Computed values

When Al2AsBi3In2 [P3m1, #156] is calculated with PBEsol (remark: without LO-TO splitting), the ω_max(Γ) is 328 cm^-1.
We ran HSE06 on Al3PdZr2 [R-3m, #166] (+3% axial strain in the [1-100] direction) and found that its N(E) within ~0.2 eV of E_F is 0.579 states/eV per atom, its strain energy E_s is 9.993 meV/atom and its uniaxial stress σ (positive in tension) is 6.126 GPa.
We ran HSE06 on ThCr2Si2-type Co2Si2Sr (under biaxial strain of +0.5% in the (001) plane) and found that its lowest Γ-point phonon frequency excluding acoustic modes (imaginary reported as negative) is 154.1 cm^-1.
When rock salt BaO (under biaxial strain of +1% in the (110) plane) is calculated with PET-OMAD-S+D3(BJ) (machine-learned potential), the strain energy E_s is 1.730 meV/atom and the average of the two in-plane principal stresses (tension taken as positive) is 1.351 GPa.
When AsB4P2Sb [P3m1, #156] is calculated with PBEsol (remark: without LO-TO splitting), the ω_max(Γ) is 754 cm^-1.
When CeGeLi [P6_3/mmc, #194] is calculated with PBEsol, the net spin moment is 0.22 Bohr magnetons per atom.
When FeGe3Rh4 [P4/mmm, #123] (using the FeCo4Ge3 cell parameters) is calculated with PET-OMat-S (machine-learned potential), the lowest Γ-point phonon frequency excluding acoustic modes (imaginary reported as negative) is 77.30 cm^-1.
When Cd3O4Zn [Cmmm, #65] is calculated with HSE06, the calculated E_gap is 0.89 eV. In experiments on Cd3O4Zn (alloy, Fm-3m), the optical gap is 2.8 eV.
When Nb3C2P [P63/mmc] is calculated with N12, the E_form is -0.82 eV per atom.
We ran PBEsol on AuBr2I2K5 [Cm, #8] and found that its mean atomic volume is 38.5 Å³ per atom.
We ran SevenNet-l3i5 (machine-learned potential) on CrInRu2 [R-3m, #166] (remark: not the ground state) and found that its Hill shear modulus is 39.07 GPa, its modulus of elasticity (Hill average) is 110.0 GPa, its highest phonon frequency at q = 0 for the cell used in the calculation is 222.9 cm^-1, its isotropic Poisson ratio (VRH) is 0.407, its speed of sound (longitudinal, polycrystalline) is 4.968 km s⁻¹ and its speed of sound (shear waves, polycrystal) is 1.966 km s⁻¹.
We ran r2SCAN+D3(BJ) on Cu2ZnSiSSe3 [Cm] and found that its CBM effective mass is 0.16 m_e.
When BaAl2O4 [P6322] (+5.4% shear strain between [1-100] and [0001]) is calculated with HSE06+BSE, the refractive index at 589 nm including excitonic effects is 1.789. Measurements on unstrained BaAl2O4 (P63) find a refractive index of 1.683 (at 589 nm).
We ran evGW0@r2SCAN on Ba3Hf2O7 [I4/mmm, #139] (under biaxial strain of -1.5% in the (100) plane) and found that its calculated E_gap is 5.07 eV.
When PbS2 [I4/mcm, #140] is calculated with PET-MAD-S 1.6 (machine-learned potential), the mean atomic volume is 24.0 Å³ per atom.
We ran HSE06 on Cs2RbMg3H9 [R-3m] (-3% uniaxial strain along [11-20], other dimensions held) (remark: without LO-TO splitting) and found that its ω_max(Γ) is 1300 cm^-1.
We ran r2SCAN+D3(BJ) on Ba2CaO9SrTa2 [P-3m1, #164] and found that its CBM effective mass is 0.66 m_e.
We ran MACE-MPA-0 (machine-learned potential) on TiIr [Cmmm] (-0.75% biaxial strain in the (001) plane) and found that its lowest Γ-point phonon frequency excluding acoustic modes (imaginary reported as negative) is 83.44 cm^-1.
We ran vdW-DF2 on Sr2Pt3Sn [R-3m] and found that its N(E) within ~0.2 eV of E_F is 0.502 states/eV per atom.
When Zr6WPt [I4/mmm] is calculated with MACE-MPA-0 (machine-learned potential) (remark: without LO-TO splitting), the ω_max(Γ) is 176 cm^-1.
We ran SevenNet-0 (machine-learned potential) on NiPb2Pt [P-3m1, #164] and found that its lowest Γ-point phonon frequency excluding acoustic modes (imaginary reported as negative) is 77.64 cm^-1.
We ran HSE06 on ZnTlAs3O6 [R3] and found that its calculated E_gap is 3.90 eV.
We ran r2SCAN on Ca2EuZn2 [Cmmm, #65] and found that its B_0 is 26 GPa.
We ran PBEsol on AlFe4Ge3 [Im-3m, #229] and found that its B_0 is 210 GPa.
When CrMoV2 [F-43m, #216] (under biaxial strain of +1.5% in the (001) plane) is calculated with r2SCAN, the D_calc is 7.684 g/cc, the average nearest-neighbour interatomic distance is 2.598 Å, the min. Cr–1NN distance is 2.598 Å, the maximum first-shell Cr–neighbour separation r_max is 2.598 Å and the ε_zz (z normal to the (001) plane) is -1.234 %.
We ran HSEsol on Ca2GeP2 [Cmc2_1, #36] and found that its calculated E_gap is 0.64 eV.
We ran PBEsol on Al3AsGaN3 [Pm, #6] (+0.8% axial strain in the [100] direction) and found that its lowest Γ-point phonon frequency excluding acoustic modes (imaginary reported as negative) is 85.43 cm^-1.
We ran PBEsol on PPtSr [P-6m2, #187] and found that its ρ_ab (phonon-limited, 300 K) is 19.57 uOhm cm, its phonon-induced electrical resistivity in the c direction at 300 K is 255.7 uOhm cm, its EPC constant λ is 0.593 and its mean free path of electrons at 300 K is 5.246 nm.
We ran PET-OMAD-S (machine-learned potential) on SiTa2 [I4/mcm, #140] (+2.4% (110) biaxial strain, out-of-plane dimension fixed) and found that its strain energy E_s is 23.04 meV/atom and its average of the two in-plane principal stresses (tension taken as positive) is 9.225 GPa.
We ran WC on TaTi5 [P-1, #2] and found that its N(E) within ~0.2 eV of E_F is 1.561 states/eV per atom.
When chalcopyrite InLiS2 is calculated with PBEsol, the stiffness matrix element C13 is 35.30 GPa, the stiffness matrix element C33 is 57.43 GPa, the stiffness matrix element C44 is 25.12 GPa, the isotropic Poisson ratio (VRH) is 0.320, the speed of sound (longitudinal, polycrystalline) is 4.208 km s⁻¹ and the speed of sound (shear waves, polycrystal) is 2.164 km s⁻¹.
When Br3Cl3Na2Th [P31m, #157] is calculated with r2SCAN+D3(BJ), the highest phonon frequency at q = 0 for the cell used in the calculation is 267.6 cm^-1 and the mixing enthalpy with respect to P-31m Na2ThBr6 and P-31m Na2ThCl6 is 0.933 meV/atom.